Computed values

Q: What does r²SCAN give for Sn5Se6Te4 (space group P3m1) (remark: doubtful: it includes the strain energy of another functional's geometry)?
A: The ΔEf is -0.27 eV/atom.

Task: estimate the PBEsol result for yttrium tantalum oxide (Y3TaO7) (space group Cmcm).
Answer: maximum first-shell bond length around oxygen 2.347 angstrom

Task: estimate the r²SCAN result for NbWO5 (space group Pmmm) (remark: doubtful: it includes the strain energy of another functional's geometry).
Answer: ΔEf -2.55 eV/atom

Task: estimate the PBE+D3(BJ) result for W2S3Te (space group Imm2) (+1% uniaxial strain along [100], other dimensions held).
Answer: average nearest-neighbor distance 2.457 angstrom, min. Te–1NN distance 2.705 angstrom and maximum first-shell bond length around tellurium 2.722 angstrom

Q: What does PBEsol give for Pd2GeSi (space group Pmc21) (+3% (001) biaxial strain)?
A: The V/N is 15.7 Å^3/atom.

As measured, CuBr2 (C2/m) has a = 7.21, b = 3.47, c = 7.05 Å (on the paper's own axes). As measured, unstrained CuBr2 (C2/m) has a density of 4.8 g/cm³.
Q: What does r2SCAN+D3(BJ) give for copper(II) bromide (CuBr2) (space group C2/m) (-1.6% (001) biaxial strain)?
A: The unit-cell edge length a is 7.063 angstrom, the unit cell dimension b is 3.404 angstrom, the unit cell dimension c is 6.865 angstrom, the mass per unit volume is 5.128 g/cm3, the average nearest-neighbor distance is 2.401 angstrom and the min. Br–1NN distance is 2.401 angstrom.

In the lab, PbF2 (Pnma) shows a volume of 16.01 Å³/atom (diffraction).
Q: What does PET-OMat-S (machine-learned potential) give for α-lead fluoride?
A: The V/N is 16.9 Å^3/atom.

Q: What does PBEsol give for scandium indium aluminum nitride (ScInAl2N4) (space group I-4)?
A: The bulk modulus is 168 GPa.

Q: What does PET-OMAD-S (machine-learned potential) give for tungsten molybdenum nitride (WMoN2) (space group Pmm2) (under uniaxial strain of +1.5% in the [100] direction, other dimensions fixed)?
A: The ΔE vs. the undeformed cell is 3.379 meV per atom and the axial stress under uniaxial loading (tensile positive) is 7.213 GPa.

Q: What does r2SCAN+D3(BJ) give for antimony telluride (Sb2Te3) (space group C2/c)?
A: The mean density of states in a window of roughly ±0.2 eV centred on EF is 0.345 states/eV per atom.

Q: What does PBE give for Li2TbMn6Cu3 intermetallic (space group Ama2)?
A: The ΔEf is 0.19 eV/atom.

Q: What does HSE06@PBE give for Cs2HfCl3I3 (space group R3m)?
A: The calculated lowest direct bandgap is 3.858 eV.

Task: estimate the LAK result for AuCo2Sn (space group P-6m2) (no spin) (remark: doubtful).
Answer: mean density of states in a window of roughly ±0.4 eV centred on EF 1.233 states/eV per atom

Task: estimate the r2SCAN0 result for ZrGe3O8 (space group P2/c) (P2/c ordered phase, 50% dissimilar pairs) (remark: doubtful: it includes the strain energy of another functional's geometry).
Answer: energy relative to the C222 ordering 4.199 meV per atom

Task: estimate the GFN1-xTB (tight binding) result for tungsten niobium sulfide (WNbS4) (space group P-6m2) (+0.5% (0001) biaxial strain).
Answer: V/N 16.9 Å^3/atom

Q: What does MACE-MPA-0 (machine-learned potential) give for bismuth gallium indium selenide (Bi2GaInSe6) (space group P-6m2)?
A: The elastic modulus C44 is 20.73 GPa.

Q: What does r²SCAN give for cesium thallium iron fluoride (Cs2TlFeF6) (space group Fm-3m)?
A: The largest local magnetic moment (spin contribution) is 4.239 μ_B.

Q: What does MACE-MPA-0 (machine-learned potential) give for LaYCuO4 (space group Aem2) (-1.2% biaxial strain in the (010) plane)?
A: The ΔE vs. the undeformed cell is 2.732 meV per atom and the mean in-plane normal stress in the tension-positive convention is -2.767 GPa.

In experiments on ZnO (P63mc), the volume is 11.90 Å³/atom (293 K, diffraction).
Q: What does PBEsol give for zinc oxide (ZnO) (space group F-43m)?
A: The V/N is 11.8 Å^3/atom.

Task: estimate the PBE result for GaAlNP (space group P3m1).
Answer: V/N 15.7 Å^3/atom

Task: estimate the PBE result for CoIr2Si6 (space group P-3m1).
Answer: calculated energy band gap 0.00 eV

Q: What does PET-OMat-S (machine-learned potential) give for FePb2TaO6 (space group Fm-3m) (remark: not the ground state)?
A: The V/N is 12.7 Å^3/atom.

Task: estimate the PBE result for HfTa3Si3Ge (space group Pm).
Answer: mass per unit volume 11.28 g/cm3, average nearest-neighbor distance 2.552 angstrom, unit-cell edge length a 5.082 angstrom, unit cell dimension b 3.839 angstrom, unit cell dimension c 6.626 angstrom and angle β between the conventional lattice vectors a and c 90.53 deg

Task: estimate the PBE result for Al4SbPAs2 (space group Pm) (-3% (001) biaxial strain).
Answer: calculated lowest direct bandgap 0.446 eV

In the lab, unstrained Sc2O3 (cubic, Ia-3) shows a band gap of 6.0 eV.
Task: estimate the PBEsol result for scandium oxide (Sc2O3) (space group R-3c) (constrained to the Y2O3 lattice).
Answer: calculated energy band gap 3.41 eV

Task: estimate the r²SCAN result for gallium aluminum nitride (GaAlN2) (space group R-3m).
Answer: V/N 8.8 Å^3/atom

Q: What does rigid-ion Morse (force field) give for magnesium zinc oxide (Mg4Zn3O7) (space group R-3m) (R-3m ordered phase, 14% dissimilar pairs)?
A: The energy per atom referenced to the R-3m-ordered phase with 43% unlike pairs is 0.271 meV per atom.

Q: What does SevenNet-l3i5 (machine-learned potential) give for GeSi3O8 (space group C2) (-1% (001) biaxial strain)?
A: The V/N is 15.1 Å^3/atom.

Q: What does PBE give for copper magnesium hafnium oxide (Cu2MgHfO4) (space group P-3m1)?
A: The V/N is 13.2 Å^3/atom.

Measurements on Au (P63/mmc) find a volume of 17.77 Å³/atom (diffraction).
Q: What does PBEsol give for hcp Au (space group P63/mmc)?
A: The V/N is 17.0 Å^3/atom.

Task: estimate the PBEsol result for Mn2SeTe (space group R3m) (no spin).
Answer: E − EFM (FM-initialized reference) 704.1 meV per Mn atom

Task: estimate the EAM (force field) result for Fe2Pt3Pd3 intermetallic (space group P4mm) (-0.75% (001) biaxial strain).
Answer: V/N 13.8 Å^3/atom